First-principles data

| formula | symmetry | case | method | remark | result | lab value |
|---|---|---|---|---|---|---|
| ordered Cd0.6Mg0.4S0.6Se0.4 | R3m, No. 160 | - | LAK | - | calculated Eg (direct) 2.402 eV | - |
| Cs2Li4Br5Cl | I-42m, No. 121 | [100]–[001] shear strain: +1.2% | r²SCAN | - | calculated Eg (direct) 5.375 eV | - |
| RbCdBiF6 | P312, No. 149 | lattice parameters set to RbHgBiF6 values | r²SCAN | - | calculated Eg (direct) 5.100 eV | - |
| CsRbHCl | R3m | - | PBEsol | - | calculated Eg (direct) 3.402 eV | - |
| ordered Cd0.6Zn0.4S0.2Se0.8 | R3m, No. 160 | - | HISS | - | calculated Eg (direct) 2.091 eV; hole effective mass (harmonic mean over directions) 0.401 m_e | - |
| ordered Mg0.25Zn0.75S0.25Se0.75 | P3m1, No. 156 | - | SCAN+rVV10 | - | calculated Eg (direct) 2.159 eV | - |
| B3As2Sb | I-4m2, No. 119 | at 5 GPa | r²SCAN | - | calculated Eg (direct) 0.997 eV | - |
| Lu2Ge2O7 | C2/m, No. 12 | - | HSE06 | - | calculated Eg (direct) 5.745 eV | - |
| MgCd2Hg3Te6 | P3m1, No. 156 | - | HISS | - | calculated Eg (direct) 0.920 eV | - |
| AgNCO | Cmcm, No. 63 | - | TPSSh | - | calculated Eg (direct) 3.096 eV | - |
| CuBiW2O8 | P1 | +1% biaxial strain in the (001) plane, other dimensions held | DD-r²SCANH | - | calculated Eg (direct) 2.633 eV | unstrained CuBiW2O8 (P1): smallest direct gap = 1.91 eV (powder, UV-visible absorption) |
| Sn4MgS5 | R-3m | on the lattice of Pb4MgS5 | HSE06 | doubtful | calculated Eg (direct) 0.363 eV | - |
| Li2HgGeTe4 | I-42m, No. 121 | - | HSE06 | - | calculated Eg (direct) 1.234 eV; hole effective mass (harmonic mean over directions) 0.311 m_e | - |
| Lu2CrO6 | I-42m | +1.5% shear strain between [110] and [001] | revTPSS | - | calculated Eg (direct) 2.533 eV | - |
| CsKAg2Te2 | P-3m1 | - | r²SCAN+D3(BJ) | - | calculated Eg (direct) 1.011 eV | - |
| SrCdO2 | R-3m, No. 166 | lattice parameters set to SrCaO2 values | WC | - | calculated Eg (direct) 1.963 eV | - |